Ag3RuSc4 (space group P4/mmm, no. 123) by PBEsol => electron-phonon resistivity at 300 K 18.8 μΩ cm
AlIn2P3 (space group P-3m1, no. 164), -1% isotropic strain within the (0001) plane by PBEsol => electron-phonon resistivity at 300 K 39.4 μΩ cm
CuTiP2 (space group P4/nmm), on the lattice of CuZrP2 by r2SCAN => electron-phonon resistivity at 300 K 45.2 μΩ cm
Zr2LaBaO5 (space group P4/mmm, no. 123) by PBEsol => electron-phonon resistivity at 300 K 78.6 μΩ cm
Al3Cu2NiY3 (space group P-62m, no. 189) by r2SCAN => electron-phonon resistivity at 300 K 35.1 μΩ cm
NbMoCu2Al4 (space group P-4m2) by PBEsol => electron-phonon resistivity at 300 K 47.9 μΩ cm
W3Ti (space group Pm-3n) by r2SCAN => electron-phonon resistivity at 300 K 67.8 μΩ cm
ZrTa2C3 (space group P4/nmm, no. 129) by PBEsol => electron-phonon resistivity at 300 K 23.1 μΩ cm
PdTiTe4 (space group P-3m1, no. 164) by PBEsol => electron-phonon resistivity at 300 K 48.9 μΩ cm
LaRuGe3 (space group I4mm) by r2SCAN => electron-phonon resistivity at 300 K 27.8 μΩ cm
AgY3Mg2 (space group P4/mmm, no. 123) by r2SCAN => electron-phonon resistivity at 300 K 49.8 μΩ cm
Ru4WSc3 (space group P4/mmm, no. 123) by r2SCAN => electron-phonon resistivity at 300 K 9.3 μΩ cm
Ni3Sr2P4 (space group P-4m2, no. 115), using the Ca2Ni3P4 cell parameters by PBEsol => electron-phonon resistivity at 300 K 23.0 μΩ cm
HfTa2NbC4 (space group Pmmm) by PBEsol => electron-phonon resistivity at 300 K 23.6 μΩ cm
ordered Mg0.875Zn0.125 (space group P-6m2, no. 187) by PBEsol => electron-phonon resistivity at 300 K 7.6 μΩ cm
Mo3AsP2 (space group P-6m2, no. 187), using the Ta3AsP2 cell parameters by PBEsol => electron-phonon resistivity at 300 K 17.9 μΩ cm
α′-Ag3In (space group Pm-3m) by PBEsol => electron-phonon resistivity at 300 K 5.1 μΩ cm
RuPt3 (space group P4/mmm) by PBEsol => electron-phonon resistivity at 300 K 9.5 μΩ cm
Co2LaB2 (space group I4/mmm, no. 139), P = 6 GPa by r2SCAN => electron-phonon resistivity at 300 K 20.2 μΩ cm; vs lab value: Co2LaB2 (I4/mmm) at ambient pressure: resistivity 70 μΩ cm (polycrystal, 300 K, DC four-probe)
MgYGaGe2 (space group P3m1) by PBEsol => electron-phonon resistivity at 300 K 42.1 μΩ cm
ordered IrAl0.5Ga0.5 (space group Fm-3m, no. 225), using the Ir2ZnGa cell parameters by PBEsol => electron-phonon resistivity at 300 K 8.2 μΩ cm
SrMgCu2 (space group R-3m) by PBEsol => electron-phonon resistivity at 300 K 10.4 μΩ cm
Mo2W2ZrC5 (space group P3m1, no. 156), using the TaW2Mo2C5 cell parameters by r2SCAN => electron-phonon resistivity at 300 K 26.6 μΩ cm
Zr2W3N5 (space group P-6m2), on the lattice of Ti2W3N5 by PBEsol => electron-phonon resistivity at 300 K 30.1 μΩ cm
ZrHfGeN (space group P-6m2, no. 187) by PBEsol => electron-phonon resistivity at 300 K 18.1 μΩ cm
Ti2ScB6 (space group P6/mmm, no. 191), using the ScV2B6 cell parameters by r2SCAN => electron-phonon resistivity at 300 K 5.0 μΩ cm
NbHf3N4 (space group P-6m2, no. 187) by r2SCAN => electron-phonon resistivity at 300 K 56.4 μΩ cm
HfYP2 (space group R-3m, no. 166) by r2SCAN => electron-phonon resistivity at 300 K 18.7 μΩ cm
Al6RhBa (space group P4/mmm, no. 123) by PBEsol => electron-phonon resistivity at 300 K 15.3 μΩ cm
AlAg3 (space group Pm-3m, no. 221) by PBEsol => electron-phonon resistivity at 300 K 5.9 μΩ cm; vs lab value: AlAg3 (P4332): resistivity 36.4 μΩ cm (298 K, printed as conductivity)
AlRh2Mg (space group P4/mmm, no. 123) by r2SCAN => electron-phonon resistivity at 300 K 3.0 μΩ cm
CuLa2C (space group Immm, no. 71), using the La2RuC cell parameters by r2SCAN => electron-phonon resistivity at 300 K 41.3 μΩ cm